Calculated properties

Crystal, Symmetry, System, measured, Functional, Remark, Result
ReVNb2, P2/m, +2% uniaxial strain parallel to [010], -, r2SCAN+rVV10, -, electronic DOS in a window of about ±0.2 eV centered on the Fermi energy 0.758 states/eV per atom; Fermi-surface average of vF 4.922 10⁵ m/s
Co3Ni4Cu, P3m1, -3% biaxial strain in the (10-10) plane, -, PBEsol, -, electronic DOS in a window of about ±0.2 eV centered on the Fermi energy 1.111 states/eV per atom; spin polarisation near the Fermi level -70.84 %; largest local magnetic moment (spin contribution) 1.647 μB; total energy per atom referenced to zero strain 25.54 meV atom⁻¹; mean in-plane stress σ∥ (positive = tensile) -13.28 GPa
delta′-NbN, P63/mmc, starting from the P63/mmc structure, -, WC, -, electronic DOS in a window of about ±0.2 eV centered on the Fermi energy 0.209 states/eV per atom; Fermi-surface average of vF 4.530 10⁵ m/s
K2NiF4-type NiLa2O4, -, -, "NiLa2O4 (P42/ncm): ordered moment = 1.7 μB (for Ni, roughly)", optB86b-vdW, -, electronic DOS in a window of about ±0.2 eV centered on the Fermi energy 0.424 states/eV per atom; spin polarisation near the Fermi level -62.05 %; largest local magnetic moment (spin contribution) 0.583 μB
1T-PtSe2, -, +0.8% equibiaxial strain in (0001), -, r2SCAN, -, electronic DOS in a window of about ±0.2 eV centered on the Fermi energy 0.199 states/eV per atom; Fermi-surface average of vF 4.723 10⁵ m/s
NiCo, P4/mmm, "under biaxial strain of +1.5% in the (001) plane, other dimensions fixed", "unstrained NiCo (Fm-3m): ordered moment = 1.8 μB (for Co, neutron diffraction)", LDA, -, electronic DOS in a window of about ±0.2 eV centered on the Fermi energy 1.246 states/eV per atom; spin polarisation near the Fermi level -71.90 %; largest local magnetic moment (spin contribution) 1.614 μB
Sn2NiCu3Ag2, Pm, +1.5% equibiaxial strain in (100), -, WC, -, electronic DOS in a window of about ±0.2 eV centered on the Fermi energy 0.388 states/eV per atom
TiS, P63/mmc, -, -, PBE, -, electronic DOS in a window of about ±0.2 eV centered on the Fermi energy 0.610 states/eV per atom; Fermi-surface average of vF 2.679 10⁵ m/s; structural energy difference relative to the R-3m form -88.18 meV atom⁻¹
Ge2V2Te5, P-3m1, -, -, rev-vdW-DF2, -, electronic DOS in a window of about ±0.2 eV centered on the Fermi energy 0.846 states/eV per atom; spin polarisation near the Fermi level 95.22 %; largest local magnetic moment (spin contribution) 2.043 μB
TiZrSi2, Pmmn, lattice parameters set to ZrTiGe2 values, -, PBEsol, -, electronic DOS in a window of about ±0.2 eV centered on the Fermi energy 0.444 states/eV per atom
MoTiN2, P3m1, -, -, r2SCAN, -, electronic DOS in a window of about ±0.2 eV centered on the Fermi energy 0.409 states/eV per atom; spin polarisation near the Fermi level -14.33 %; largest local magnetic moment (spin contribution) 0.480 μB
In2S2Se, P-3m1, -, -, PBE+D3(BJ), -, electronic DOS in a window of about ±0.2 eV centered on the Fermi energy 0.351 states/eV per atom; second-order elastic constant C11 65.98 GPa; second-order elastic constant C12 26.99 GPa; second-order elastic constant C13 14.20 GPa; second-order elastic constant C33 37.58 GPa; second-order elastic constant C44 -2.27 GPa
PbSi2CGe2, P3m1, +0.8% biaxial strain in the (0001) plane, -, LDA, -, electronic DOS in a window of about ±0.2 eV centered on the Fermi energy 0.256 states/eV per atom
NbSi, Cmmm, -, -, optB88-vdW, -, electronic DOS in a window of about ±0.2 eV centered on the Fermi energy 0.551 states/eV per atom; Fermi-surface average of vF 6.986 10⁵ m/s
WNbS2Te2, P3m1, +2.4% uniaxial strain parallel to [1-100], -, optB88-vdW, -, electronic DOS in a window of about ±0.2 eV centered on the Fermi energy 0.647 states/eV per atom
VTa3Si4, Pmmm, -, -, PBEsol, -, electronic DOS in a window of about ±0.2 eV centered on the Fermi energy 0.478 states/eV per atom
Re2S3Se, -, 2D sheet, -, r2SCAN+rVV10, "doubtful: the cells may differ in a second way, such as a distortion that only some of them made, so their differences needn't come from the stated change", electronic DOS in a window of about ±0.2 eV centered on the Fermi energy 0.260 states/eV per atom
FeCo3, Pm-3m, lattice parameters set to Pt3Fe values, -, PW91, "doubtful: the average over energy may be far from the value at the Fermi level itself, and can even change the other way", electronic DOS in a window of about ±0.2 eV centered on the Fermi energy 1.341 states/eV per atom
nickeline (NiAs), P63/mmc, started as P63/mmc, -, PBEsol, -, electronic DOS in a window of about ±0.2 eV centered on the Fermi energy 0.602 states/eV per atom
AsNbTe4, -, sheet, -, r2SCAN, -, electronic DOS in a window of about ±0.2 eV centered on the Fermi energy 0.402 states/eV per atom
1T-TiSe2, -, -, "plasma energy = 0.992 eV (single crystal, in the basal plane, 300 K, Drude-Lorentz fit to infrared reflectance)", PBE+D3(BJ), -, "electronic DOS in a window of about ±0.2 eV centered on the Fermi energy 0.313 states/eV per atom; Fermi-surface average of vF 4.198 10⁵ m/s; direction-averaged ωp 2.822 eV; ωp (basal plane) 3.097 eV; intraband plasma frequency ωp (E ∥ c) 2.173 eV; bulk resistivity × MFP, directional mean 30.18 10⁻¹⁶ Ω m²"
Zn2AuMn3, Cmmm, -1.6% uniaxial strain parallel to [001], -, WC, -, electronic DOS in a window of about ±0.2 eV centered on the Fermi energy 0.840 states/eV per atom; spin polarisation near the Fermi level -61.60 %; largest local magnetic moment (spin contribution) 3.286 μB
face-centered cubic Cu, -, -, -, PBEsol+SOC, -, electronic DOS in a window of about ±0.2 eV centered on the Fermi energy 0.314 states/eV per atom; Fermi-surface average of vF 10.70 10⁵ m/s
CdNiSe2, R3m, "+1.6% biaxial strain in the (0001) plane, other dimensions held", -, PBE, -, electronic DOS in a window of about ±0.2 eV centered on the Fermi energy 0.739 states/eV per atom; Fermi-surface average of vF 3.064 10⁵ m/s; spin polarisation near the Fermi level -28.72 %; largest local magnetic moment (spin contribution) 0.789 μB; total energy per atom referenced to zero strain 3.398 meV atom⁻¹; mean in-plane stress σ∥ (positive = tensile) 1.645 GPa
Ni2GaAs, Pmn21, -, -, r2SCAN, -, electronic DOS in a window of about ±0.2 eV centered on the Fermi energy 0.364 states/eV per atom
CrTiC2, R-3m, -, -, PBEsol, -, electronic DOS in a window of about ±0.2 eV centered on the Fermi energy 0.473 states/eV per atom; Fermi-surface average of vF 2.914 10⁵ m/s
CsCl-type SbIn, Pm-3m, -, -, rev-vdW-DF2, -, electronic DOS in a window of about ±0.2 eV centered on the Fermi energy 0.593 states/eV per atom; Fermi-surface average of vF 11.42 10⁵ m/s
Si2CGe, R3m, "+1.6% biaxial strain in the (0001) plane, other dimensions held", -, PBE, -, electronic DOS in a window of about ±0.2 eV centered on the Fermi energy 0.199 states/eV per atom; mean in-plane stress σ∥ (positive = tensile) 2.483 GPa
RuVBa2O6, P4/mmm, under +2.4% shear between [100] and [001], -, PBE, -, electronic DOS in a window of about ±0.2 eV centered on the Fermi energy 0.340 states/eV per atom; largest local magnetic moment (spin contribution) 0.750 μB; total energy per atom referenced to zero strain 2.320 meV atom⁻¹; shear stress τ 2.418 GPa
YPt3B, Pm-3m, -, -, SCAN, -, electronic DOS in a window of about ±0.2 eV centered on the Fermi energy 0.533 states/eV per atom
FeNi, Pm-3m, -, "FeNi (alloy, Fm-3m): ordered moment = 2.6 μB (for Fe, neutron diffuse scattering)", PW91, -, electronic DOS in a window of about ±0.2 eV centered on the Fermi energy 1.529 states/eV per atom; Fermi-surface average of vF 2.732 10⁵ m/s; spin polarisation near the Fermi level -77.66 %; largest local magnetic moment (spin contribution) 2.745 μB
NbTaC2, R-3m, -, -, r2SCAN, -, electronic DOS in a window of about ±0.2 eV centered on the Fermi energy 0.326 states/eV per atom; Fermi-surface average of vF 7.830 10⁵ m/s